Simulation summary

| compound | symmetry | method | computed bandgap [eV] | experiment |
|---|---|---|---|---|
| ScCa2NaSb2N6 | C2/m, monoclinic | HSE06 | 2.98 | - |
| AlMo6S8 | P1 | PBEsol | 0.00 | - |
| Hf3Ba8Sb4O24 | Pm-3m, cubic | r2SCAN | 3.64 | - |
| wurtzite magnesium selenide | - | HSE06+D3 | 3.81 | MgSe (zincblende, F-43m): band gap 4.0 eV |
| Al4In4SbAs7 | P1, triclinic | r2SCAN+rVV10 | 1.14 | - |
| MoTeF12 | P21/m | HSE06 | 5.99 | - |
| Y2CaO4 | Fd-3m, cubic | G0W0 with spin-orbit coupling | 6.47 | - |
| Y12Bi3PdSe8 | C2/m | r2SCAN+rVV10 | 0.00 | - |
| tantalum(V) oxide (Ta2O5) | Immm, orthorhombic | HSE06 | 4.82 | Ta2O5 (phase not stated): band gap 4.0 eV (approximate) |
| Na7EuBe8SiO32As7 | P1, triclinic | HSE06 | 2.29 | - |
| Hg2K12AsTe5 | R-3m, rhombohedral | DD-r2SCANH with spin-orbit coupling | 1.89 | - |
| alpha-lithium gallium oxide | - | r2SCAN+rVV10 | 4.91 | LiGaO2 (Pna21): optical gap 5.6 eV (at an unstated temperature, on a sample made by ion exchange) |
| Be2GeSiAs4 | I-4, tetragonal | HSE06 with spin-orbit coupling | 1.14 | - |
| Al4InZnAs5Te | Pmn2_1, orthorhombic | r2SCAN | 1.66 | - |
| HgIn3Ge3SbO14 | R-3m | HSE06 | 2.14 | - |
| BiB3S6 | Pa-3, cubic | HSE06 | 2.14 | - |